{"compound": "YAgCa2", "space_group": "P4mm", "method": "PET-OMAD-S (machine-learned potential)", "E_f [eV per atom]": -0.1}
{"compound": "NiCu2Al", "space_group": "I4/mmm", "method": "MACE-MPA-0 (machine-learned potential)", "E_f [eV per atom]": -0.3}
{"compound": "Sn3RhIr2Mn3Ti3", "space_group": "Imm2", "method": "DFT-PBEsol", "E_f [eV per atom]": -0.4}
{"compound": "Ga3BNAs3", "space_group": "Pmm2", "method": "r²SCAN+SOC", "E_f [eV per atom]": -0.2}
{"compound": "Co2LaSi", "space_group": "R-3m", "method": "DFT-HSE06", "E_f [eV per atom]": -0.2}
{"compound": "Ca3NP", "space_group": "P63/mmc", "method": "MACE-MPA-0 (machine-learned potential)", "E_f [eV per atom]": -0.9}
{"compound": "MoZr3", "space_group": "Cmmm", "method": "PET-OMAD-S (machine-learned potential)", "E_f [eV per atom]": 0.0}
{"compound": "HfZrO4", "space_group": "Pc", "method": "vdW-DF", "remark": "doubtful: it includes the strain energy of another functional's geometry", "E_f [eV per atom]": -3.7}
{"compound": "HgCd5S5Se", "space_group": "P3m1", "method": "DFT-r2SCAN", "E_f [eV per atom]": -0.7}
{"compound": "Ru2Si", "space_group": "P-62m", "method": "PET-OMat-S (machine-learned potential)", "E_f [eV per atom]": -0.3}
{"compound": "ZrHf3C2N2", "space_group": "Cmmm", "method": "DFT-PBEsol", "E_f [eV per atom]": -1.5}
{"compound": "chalcopyrite copper indium sulfide", "method": "DFT-r2SCAN", "E_f [eV per atom]": -0.6, "experimental value": "formation enthalpy -221.7 kJ/mol"}
{"compound": "Sc2MnS2Se2", "space_group": "P1", "method": "TPSS", "remark": "doubtful: it includes the strain energy of another functional's geometry", "E_f [eV per atom]": -1.3}
{"compound": "ordered Hf0.5Zr1.5In", "space_group": "P-3m1", "method": "optB88-vdW", "E_f [eV per atom]": -0.2}
{"compound": "beryllium sulfide (BeS)", "space_group": "P4_2/mnm", "method": "PET-OMAD-S (machine-learned potential)", "E_f [eV per atom]": -1.1, "experimental value": "BeS (F-43m): formation enthalpy -56.1 kcal/mol (298 K)"}
{"compound": "LaY3O8", "space_group": "Cm", "method": "DFT-r2SCAN", "E_f [eV per atom]": -3.1}
{"compound": "PdPtH6", "space_group": "R-3", "method": "WC", "E_f [eV per atom]": 0.0}
{"compound": "double perovskite ScBa2SbO6", "method": "DFT-PBEsol", "E_f [eV per atom]": -2.8}
{"compound": "Sn4Cd3ZnSc4", "space_group": "Imm2", "method": "rev-vdW-DF2", "remark": "doubtful: it includes the strain energy of another functional's geometry", "E_f [eV per atom]": -0.4}
{"compound": "AgMgSr", "space_group": "I4/mmm", "method": "DFT-r2SCAN", "E_f [eV per atom]": -0.2}
{"compound": "Al2Ag2S3O", "space_group": "Pc", "method": "DFT-r2SCAN", "E_f [eV per atom]": -1.2}
{"compound": "AlCu2Rh", "space_group": "P4/mmm", "method": "DFT (LDA)", "E_f [eV per atom]": -0.5}
{"compound": "NbZrN2", "space_group": "Pmma", "method": "DFT-PBEsol", "E_f [eV per atom]": -1.6}
{"compound": "TaPbO3", "space_group": "Pm-3m", "method": "DFT-PBEsol", "E_f [eV per atom]": -2.1}